| Crystal | Space group | Method | E_form [eV per atom] | measured |
|---|---|---|---|---|
| Os4Te3Se5 | R3 | r2SCAN+rVV10 | -0.20 | - |
| TiTaC2 | I41/amd | DFT (r2SCAN) | -0.91 | - |
| gold tantalum oxide AuTaO3 | C2/m | DFT (r2SCAN) | -2.10 | - |
| Y-Nb-Ru compound Y2NbRu2 | Fdd2 | DFT (r2SCAN) | -0.28 | - |
| tungsten molybdenum telluride WMoTe4 | P-6m2 | r2SCAN+rVV10 | -0.19 | - |
| rubidium magnesium titanium bromide Rb3MgTiBr9 | P-31m | DFT (r2SCAN) | -1.75 | - |
| SrMg2Ga2N4 | P4/m | DFT (r2SCAN) | -0.83 | - |
| Ti3Nb2CN4 | P-3m1 | DFT (r2SCAN) | -1.55 | - |
| LaYZnGaGeAsO2 | R3m | r2SCAN+rVV10 | -1.92 | - |
| aluminum titanium niobium oxide AlTiNbO6 | P42nm | DFT (r2SCAN) | -3.15 | - |
| Pr-Cu-In compound PrCuIn | P-62m | DFT (r2SCAN) | -0.45 | - |
| potassium nickel fluoride K2NiF6 | Fm-3m | DFT (r2SCAN) | -2.50 | formation enthalpy -1963 kJ/mol (at 298 K, by solution calorimetry) |
| YPaO4 | P4/mmm | hybrid DFT (HSE06) | -3.89 | - |
| Sc4HfN5 | I4/m | DFT (r2SCAN) | -2.19 | - |
| sodium tantalum selenide NaTaSe2 | P63/mmc | hybrid DFT (HSE06) | -1.09 | - |
| GeOF2 | P3121 | hybrid DFT (HSE06) | -2.18 | - |
| yttrium bismuth hafnium oxide YBiHf2O7 | Cc | DFT (r2SCAN) | -3.24 | - |
| scandium carbide Sc2C | P-3m1 | DFT (r2SCAN) | -0.55 | - |
| Cu(CO2)(BF4) | C2 | r2SCAN+U+rVV10 | -2.05 | - |
| LiI | P4/nmm | r2SCAN+D4 | -1.35 | LiI (Fm-3m): formation enthalpy -270.41 kJ/mol (298.15 K) |
| barium bismuth oxide Ba5Bi6O18 | R3 | DFT (r2SCAN) | -1.82 | - |
| K10Mg4Ge4S17 | P-4b2 | hybrid DFT (HSE06) | -1.18 | - |
| Sb2PTeI | R3m | rev-vdW-DF2 | -0.07 | - |
| titanium tungsten molybdenum carbide Ti3W2MoC6 | R-3m | DFT (r2SCAN) | -0.57 | - |